compound, space group, system, functional, result, measured
theta-Al₂O₃, "C2/m, no. 12", uniaxially strained by +3% along [010], PBE, lattice constant a 11.77 Å; b 3.029 Å; cell length c 5.677 Å; density 3.453 g/cc; mean nearest-neighbour (NN) spacing 1.805 Å; distance from aluminum to the closest atom in its first coordination shell 1.773 Å, "Al2O3 (C2/m): a = 11.795, b = 2.91, c = 5.621 Å (powder, diffraction structure refinement, on the paper's own axes); unstrained Al2O3 (θ, monoclinic, C2/m): density 3.56 g/cm³"
Fe3CoNi8, Pmmm, -, MACE-MPA-0 (machine-learned potential), bulk modulus B 206 GPa, -